First-principles data

compound	space group	system	method	remark	result	lab value
In₂S₂Te	R3m	uniaxially strained by -2.25% along [0001]	r2SCAN+D3(BJ)	-	density of states within about 0.2 eV of the Fermi level 0.222 states/eV per atom; energy relative to the unstrained cell 1.326 meV/atom; uniaxial stress, positive in tension -0.816 GPa	-
SbAl4N2As3	I-4m2	-	PET-MAD-S 1.6 (machine-learned potential)	without LO-TO splitting	top optical phonon 656 cm⁻¹	-
SnSiMn₆Ge₄	P6/mmm	-	PBEsol+DMFT	-	largest lasting moment of a d shell in the paramagnet 1.733 μB; largest instantaneous moment of a d shell 2.492 μB	-
Zn₂Mg₄Ba₃Sb₆	P31m	-	GGA-PBEsol	-	calculated smallest direct gap 0.615 eV	-
SnSiO₄	P4₁22	-	OFR2	-	energy of formation -1.90 eV per atom	-
Zr4GaB	P4/mcc	on the lattice of Ta4GaB	r²SCAN	-	mean distance to the nearest neighbour 2.496 Å; mean distance from the Zr site to its 2 nearest neighbours 2.496 Å	-
AuO	P2₁/c	-	r²SCAN	doubtful: two programs disagree under PBEsol	energy of formation -0.14 eV per atom	-
BiCdBaH	P4/nmm	-	GGA-PBEsol	-	energy of formation -0.53 eV per atom	-
NiCoZr₂	Amm2	uniaxially strained by -1% along [001]	GGA-PBEsol	-	volume 15.9 Å³ per atom	-
C₁₂H₁₆Cl₂CuN₄O₂	P1̄	-	r2SCAN+D3(BJ)	-	net moment 0.03 μB per atom	-
β-InSe	P63/mmc	at 1 GPa	B1WC	-	calculated smallest direct gap 1.216 eV	InSe (P63/mmc): band gap 1.34 eV (as the energy of the lowest free exciton, at 17 K, by optical absorption, on a single crystal)
Ca2ZrO2Se2	I4/mmm	-	r²SCAN	-	elastic Debye temperature 435.6 K	-